Calculated properties

PdNiSi2 (palladium nickel silicide) (No. 11), +1.5% (001) biaxial strain; DFT (PBE); cell volume per atom 13.9 Å^3/atom
intermetallic CoTi (No. 221); DFT (PBEsol); enthalpy of formation -0.41 eV/atom [experiment: formation enthalpy = -82.6 kJ/mol, or -0.428 eV/atom (298 K, direct synthesis calorimetry)]